Simulation summary

[HSEsol] trigonal Cs3Sb2Br9 (space group P-3m1, #164): volume = 37.1 A^3/atom [lab value: volume 37.80 Å³/atom (diffraction)]
[DFT (LDA)] hexagonal close-packed Zr: bulk modulus = 104 GPa [lab value: bulk modulus 89.8 GPa (hcp, polycrystal, 298 K)]
[r²SCAN0] monoclinic Na2In2SiS6 (space group Cc, #9): computed min. direct gap = 4.51 eV [lab value: band gap 3.27 eV (monoclinic)]
[B3LYP] fcc PdH: ΔEf = 0.01 eV/atom
[CAM-B3LYP] orthorhombic Cs2ZnSn3Se8 (space group P2_12_12_1, #19), geometry optimized at the r²SCAN+rVV10 level: computed band gap Eg = 4.50 eV [lab value: band gap 2.12 eV (orthorhombic)]
[r²SCAN0] triclinic BaPd(IO3)4 (space group P1, #1): ΔEf = -0.66 eV/atom
[DFT-PBE] cubic CaTiO3 (space group Pm-3m): cell parameter a = 3.880 angstrom [lab value: a = 3.81 Å (perovskite (E2_1), indexed as cubic perovskite type)]
[LC-ωPBE] defect chalcopyrite HgIn2Te4, geometry optimized at the r²SCAN+rVV10 level: computed min. direct gap = 5.46 eV [lab value: band gap 0.86 eV (defect chalcopyrite (uncertain), 298 K)]
[r²SCAN+rVV10] rock-salt ThN (space group Fm-3m): energy of cohesion = 7.37 eV/atom [lab value: cohesive energy 1426 kJ/mol (heats of formation)]
[HSE06 with spin-orbit coupling] tetragonal Zn3As2 (space group P4_2/nmc, #137), geometry: r2SCAN: computed min. direct gap = 0.51 eV [lab value: Zn3As2 (I41/acd): band gap 1.0 eV]
[rVV10] cubic CaZrO3 (space group Pm-3m, #221): cell parameter a = 4.148 angstrom [lab value: a = 4.02 Å (diffraction)]
[DFT (r2SCAN)] Be4Si2O7(OH)2 (space group Cmc21): modulus of elasticity in shear (isotropic) = 79.2 GPa, polycrystalline Young's modulus E = 176 GPa, ν_iso = 0.111, C11 = 227 GPa, C12 = 7.3 GPa, C13 = 25.0 GPa
[r²SCAN+D3] monoclinic Ca2Mg5Si8O22(OH)2 (space group C2/m, #12): ΔEf = -3.03 eV/atom [lab value: formation enthalpy -12303 kJ/mol (tremolite, 298.15 K)]
[DFT-PBEsol] villiaumite (NaF): modulus of elasticity in shear (isotropic) = 31.7 GPa, polycrystalline Young's modulus E = 78.1 GPa, ν_iso = 0.233, C11 = 102 GPa, C12 = 22.1 GPa, C13 = 22.1 GPa [lab value: shear modulus 31.16 GPa (NaCl structure, polycrystal, 298 K, Voigt-Reuss-Hill average of single-crystal constants, from single-crystal elastic constants), Young's modulus 76 GPa, Poisson's ratio 0.234 (298.15 K), C11 97 GPa (295 K), C12 24.3 GPa (villiaumite, single crystal, 298 K)]
[r²SCAN0] tetragonal Cs2Ag2TiS4 (space group P4_2/mcm, #132): volume = 28.2 A^3/atom [lab value: volume 27.35 Å³/atom (153 K, diffraction)]
[DFT-PBE] half-Heusler MnPtSn: ΔEf = -0.31 eV/atom
[vdW-DF2] VCl3 (space group R-3): ΔEf = -1.54 eV/atom [lab value: formation enthalpy -580.7 kJ/mol, or -1.505 eV/atom (298 K)]
[RPBE] TiFe (space group Pm-3m): C33 = 367 GPa, C44 = 75.1 GPa, C66 = 75.1 GPa [lab value: C44 74.9 GPa (B2 (CsCl type), ultrasonic resonance and velocity)]
[vdW-DF2] B20 FeGe: local spin moment on Fe = 1.67 Bohr magnetons [lab value: ordered moment 1 μB (for Fe)]
[DFT-PBEsol] tetragonal Cu2CoSnS4 (space group I-42m, #121): ΔEf = -0.34 eV/atom
[DFT-PBEsol] half-Heusler ZrCoSb (space group F-43m, #216): bulk modulus = 150 GPa [lab value: bulk modulus 135 GPa]
[HSEsol] double perovskite Ba2MgWO6: cell parameter a = 8.032 angstrom [lab value: a = 8.134 Å (295 K, X-ray diffraction)]
[vdW-DF2] monoclinic TeCl4 (space group C2/c, #15): volume = 31.7 A^3/atom [lab value: volume 30.23 Å³/atom (diffraction)]
[r²SCAN+rVV10] Heusler Co2TiAl (space group Fm-3m, #225): cell parameter a = 5.805 angstrom [lab value: a = 5.847 Å (L2_1 (Heusler))]